Calculated properties

## cobalt metal (space group Fm-3m)
DFT-PBE results
elastic stiffness coefficient c12: 164.6 GPa
elastic stiffness coefficient c44: 145.8 GPa
highest spin moment of any atom: 1.773 μ_B
measured: C12 = 160 GPa (298 K), C44 = 92 GPa (298 K); Co (cubic close-packed (fcc), nanocrystalline, Fm-3m): ordered moment = 1.8 μB (film, 21.6 nm, for Co, 300 K, SQUID magnetometry)